First-principles data

Crystal  Symmetry  System  Functional  Volume [Å³/atom]  experiment
Li2CdGeSe2Te2  C2, monoclinic  -  PET-OMAD-S+D3(BJ) (machine-learned potential)  26.0  -
ScCsMo2O8  P-3m1, trigonal  -  GAM  20.6  -
ZrCo2Al  P4/mmm  P4/mmm order with 33% unlike pairs  MACE-MPA-0 (machine-learned potential)  13.9  -
Cr2Fe2PtNi3  I4mm  -  DFT-PBEsol  11.3  -
V2IrNi2Si4  P3m1, trigonal  -  SCAN  14.1  -
CdRhTe  F-43m  -  SevenNet-l3i5 (machine-learned potential)  22.0  -
Ga4Al2PSb5  P3m1  -  DFT-PBEsol  27.2  -
LiBi4Ta3O14  C2/c, monoclinic  -  DFT-PBEsol  13.4  -
Ca4BiTe2Br  Cmme, orthorhombic  -  DFT-HSE06  32.5  -
Ca2ZnO3  Immm, orthorhombic  -  DFT (LDA)  11.9  -
rock-salt InAs  Fm-3m  at 2 GPa  BLYP  25.0  InAs (F-43m) at ambient pressure: volume = 27.79 Å³/atom (diffraction)
Ag5BiO5  C2/m  +0.8% biaxial strain in the (001) plane  DFT-r2SCAN  14.7  -